Within DFT (LDA), Sn3Ge2C (I-4m2) is found to have a mean density of states in a window of roughly ±0.2 eV centred on E_F of 0.160 states/eV per atom.
Ti₂RuAl₅ (Cmmm, orthorhombic) was studied in DFT-r2SCAN, where its mean density of states in a window of roughly ±0.2 eV centred on E_F equals 0.609 states/eV per atom.
CsRb₂KI₄ (Cmmm, orthorhombic) was studied in r2SCAN+D4, where its directionally averaged hole effective mass (harmonic mean) equals 1.200 m_e, its Γ-point frequency of the computational cell's topmost phonon branch equals 107.4 cm-1 and its ΔE_mix vs. Cmmm Rb₃KI₄ and Cmmm Cs₃KI₄ equals -1.420 meV per atom.
Be₂AuGaSe₄ (I4̄2m, tetragonal) was studied in M06-2X, where its theoretical band gap equals 4.91 eV.
Within DFT-r2SCAN, V₂Ru₃Cu (P4/mmm, tetragonal) is found to have a mean density of states in a window of roughly ±0.2 eV centred on E_F of 0.402 states/eV per atom, an intraband plasma frequency ω_p (isotropic average) of 4.013 eV, an in-plane Drude plasma frequency of 4.222 eV, a Drude ħω_p (c-axis component) of 3.559 eV, a directionally averaged resistivity–mean free path product of 16.54 10⁻¹⁶ Ω m² and an ab-plane ρ × λ of 14.56 10⁻¹⁶ Ω m².
3R-copper indium oxide (uniaxially strained by +1% along [0001], zero transverse strain) was studied in DFT-r2SCAN, where its strain-induced change in total energy equals 1.311 meV per atom and its longitudinal stress in uniaxial tension (+) or compression (−) equals 3.415 GPa.
Within DFT-r2SCAN, Y₃PdMg₂ (P4/mmm, tetragonal) is found to have a min. optical phonon freq. at Γ (imag. as negative) of 66.65 cm-1.
BaSrAgZn (R3m, rhombohedral) was studied in DFT-r2SCAN, where its ρ × λ parallel to the c axis equals 23.74 10⁻¹⁶ Ω m².
V₂In (I4/mmm, tetragonal) was studied in DFT (LDA) (remark: without LO-TO splitting), where its highest Γ-point phonon frequency equals 290 cm-1.
Hf2Co3Al (Cmmm) was studied in PET-OMat-S (machine-learned potential), where its volume equals 14.5 A^3/atom.
ordered Ba₀.₃₇₅Sr₀.₆₂₅Si₂ (Pm, monoclinic) was studied in vdW-DF3-opt1 (remark: doubtful: it includes the strain energy of another functional's geometry), where its formation energy equals -0.36 eV atom⁻¹.
Within WC, Ti2VMoC4 (R3m) (remark: doubtful: it includes the strain energy of another functional's geometry) is found to have a formation energy of -0.64 eV atom⁻¹.
Ni2AuGa (P4/mmm) (-2.4% biaxial strain in the (001) plane) was studied in PET-OMat-S (machine-learned potential) (remark: without LO-TO splitting), where its highest Γ-point phonon frequency equals 237 cm-1.
BaGaAs (P3m1, trigonal) was studied in DFT-PBEsol (remark: without LO-TO splitting), where its highest Γ-point phonon frequency equals 173 cm-1.
Ti₂RuAgAl₂ (P6̄m2, hexagonal) was studied in DFT-PBEsol, where its elastic stiffness constant C33 equals 207.6 GPa, its elastic stiffness constant C44 equals 28.66 GPa, its intraband plasma frequency ω_p (isotropic average) equals 3.659 eV, its in-plane Drude plasma frequency equals 3.418 eV, its Drude ħω_p (c-axis component) equals 4.099 eV and its directionally averaged resistivity–mean free path product equals 13.91 10⁻¹⁶ Ω m².
Lu₆TeO₁₂ (R3̄, rhombohedral) (lattice parameters set to Y₆TeO₁₂ values) was studied in SevenNet-l3i5 (machine-learned potential) (remark: without LO-TO splitting), where its highest Γ-point phonon frequency equals 635 cm-1.
Hf₄GaPC₂ (P6̄m2, hexagonal) was studied in DFT-HSE06, where its theoretical band gap equals 0.00 eV.
BaSnO3 (R-3c) was studied in QSGW, where its theoretical E_g^dir equals 3.752 eV. Experimentally, BaSnO3 (Pm-3m) has a smallest direct gap of 3.5 eV (single crystal, onset of direct absorption, approximate, ellipsometry).
Within DFT (LDA), L1₂-ordered Pt₃Ag (+2.4% equibiaxial strain in (001)) is found to have a volume of 15.1 A^3/atom. When unstrained Pt3Ag (Pm-3m) is measured, the volume is 14.83 Å³/atom (diffraction).
Within DFT-r2SCAN, ZnGa₂SnAs₄ (I4̄2m, tetragonal) is found to have a volume of 24.0 A^3/atom.
ordered AlAs₀.₅P₀.₅ (R3m, rhombohedral) was studied in TASK, where its m_e* equals 0.32 m_e.
Within DFT-HSE06, anatase TiO2 (I41/amd) (-0.8% uniaxial strain along [001]) is found to have a theoretical band gap of 3.67 eV. When unstrained TiO2 (anatase, I41/amd) is measured, the band gap is 3.2 eV (bulk).
Within DFT-HSE06, ZrCuIn (P6₃mc, hexagonal) is found to have an elastic stiffness constant C33 of 161.1 GPa, an elastic stiffness constant C44 of 80.86 GPa, an isotropic Poisson ratio (VRH) of 0.242, a polycrystalline longitudinal elastic wave velocity v_l of 4.996 km s⁻¹, a v_t (polycrystal) of 2.916 km s⁻¹ and a Debye temperature from elastic constants of 360.4 K.
MgHgSi₂As₃P (P1, triclinic) was studied in DFT-PBEsol (remark: doubtful), where its static ε_r equals 16.1.